With r2SCAN+rVV10, we obtain for CuSb5S8 in P-1 (remark: without LO-TO splitting) a highest zone-center phonon of 341 cm⁻¹.
Calculations on TlTaB2O6 in Pmn2_1 with r²SCAN (remark: without LO-TO splitting) yield a highest zone-center phonon of 1510 cm⁻¹.
With r²SCAN, we obtain for Na3Li2IO6 in C2/m (remark: without LO-TO splitting) a highest zone-center phonon of 674 cm⁻¹.
With r2SCAN+rVV10, we obtain for stibnite (Sb2S3) in Pnma (remark: without LO-TO splitting) a highest zone-center phonon of 332 cm⁻¹.
With r²SCAN, we obtain for Li2GeTeO6 in R3 (remark: without LO-TO splitting) a highest zone-center phonon of 701 cm⁻¹.
Calculations on Zr2(CN2)N2 in P-3m1 with r2SCAN+rVV10 (remark: without LO-TO splitting) yield a highest zone-center phonon of 2106 cm⁻¹.
With r²SCAN, we obtain for LiF in P6_3/mmc (remark: without LO-TO splitting) a highest zone-center phonon of 659 cm⁻¹. Measurements on LiF (Fm-3m) find a highest zone-centre phonon of 305.2 cm⁻¹.
Calculations on NaSnF3 in P6_3mc with r²SCAN (remark: without LO-TO splitting) yield a highest zone-center phonon of 484 cm⁻¹.